Eu2SiO3Cl2 (I4/m): calculated and measured properties

Volume
- calculated, r²SCAN: 18.43 Å³/atom
- experiment: 18.63 Å³/atom (diffraction)